| Formula | Space group | Case | measured | Functional | Remark | Result |
|---|---|---|---|---|---|---|
| TaWCo6 | P-6m2, hexagonal | - | - | GGA-PBEsol | - | formation energy per atom -0.2 eV per atom |
| VF2 | Fm-3m, cubic | - | - | GGA-PBE | - | formation energy per atom -2.2 eV per atom |
| AlCu | P4/nmm, tetragonal | - | AlCu (C2/m): formation enthalpy -9.8 kcal/mol, or -0.212 eV/atom (298 K) | GGA-PBE | - | formation energy per atom -0.1 eV per atom |
| RhCuIn2 | P4/mmm, tetragonal | - | - | GGA-PBEsol | - | ρ_0λ averaged over transport directions 11.29 10⁻¹⁶ Ω m²; basal-plane ρλ 13.09 10⁻¹⁶ Ω m²; ρλ along the c-axis 8.856 10⁻¹⁶ Ω m²; isotropic Poisson ratio (VRH) 0.403 |
| Ag3Pb | Pm-3m, cubic | - | - | GGA-PBEsol | - | isotropic shear modulus μ (Hill approximation) 19.98 GPa; Young's modulus E in the Hill approximation 55.69 GPa; highest phonon frequency at q = 0 for the cell used in the calculation 131.2 cm-1; enthalpy of mixing ΔH_mix with respect to pure Fm-3m lead and Fm-3m silver 94.33 meV/atom; isotropic Poisson ratio (VRH) 0.394; speed of sound (longitudinal, polycrystalline) 3.152 km s⁻¹ |
| Rb | Im-3m | - | plasma energy 3.65 eV (from optical plasma edge, core polarisation neglected) | vdW-DF-cx | - | D(E) averaged from about 0.2 eV below to about 0.2 eV above E_F 0.768 states/eV per atom; average band velocity magnitude at E_F 7.964 10⁵ m/s; free-carrier plasma energy averaged over all directions 4.342 eV; ρ_0λ averaged over transport directions 21.86 10⁻¹⁶ Ω m² |
| ZrS | P4/nmm, tetragonal | - | - | GFN1-xTB (tight binding) | - | D(E) averaged from about 0.2 eV below to about 0.2 eV above E_F 3.375 states/eV per atom; average band velocity magnitude at E_F 0.827 10⁵ m/s |
| YGaN2 | P-4m2, tetragonal | - | - | r²SCAN | - | formation energy per atom -1.0 eV per atom |
| KO3Cl phase II | - | on the lattice of KO3Br | - | GGA-PBEsol | - | avg. NN distance r_NN 1.779 angstrom; mean Cl-site bond distance (CN = 3) 1.504 angstrom |
| GeO2 | I41/amd, tetragonal | - | GeO2 (rutile-type, P42/mnm): highest zone-centre phonon 873 cm⁻¹ (300 K, micro-Raman spectroscopy) | DFT-LDA | without LO-TO splitting | maximum zone-center phonon frequency (no LO-TO splitting) 824 cm-1 |
| Hf2TiN3 | P-3m1, trigonal | - | - | PET-OMAD-S (machine-learned potential) | - | single-crystal elastic constant C44 195.3 GPa; isotropic Poisson ratio (VRH) 0.248; speed of sound (longitudinal, polycrystalline) 6.214 km s⁻¹; shear sound speed (polycrystalline) 3.596 km s⁻¹; Debye temperature from elastic wave velocities 539.1 K |
| NaS4I | I41/amd | - | - | MACE-MPA-0 (machine-learned potential) | - | formation energy per atom -0.1 eV per atom |
| GaBAs2 | R3m, rhombohedral | - | - | PBE0 | - | calculated E_gap 1.7 eV |
| SrZn2As2 | P-3m1 | - | - | GGA-PBE | - | cell volume per atom 23 Å3/atom |
| SrAlSiH | P3m1 | -2.25% biaxial strain in the (0001) plane, other dimensions held | unstrained SrAlSiH (P3m1): optical gap 0.63 eV (at an unstated temperature, by optical absorption) | GW (G0W0@PBE) | - | calculated E_gap 1.1 eV |
| 2H-SiC | - | at 6 GPa | - | GFN1-xTB (tight binding) | - | lowest zone-center optical phonon frequency (negative if imaginary) 230.9 cm-1 |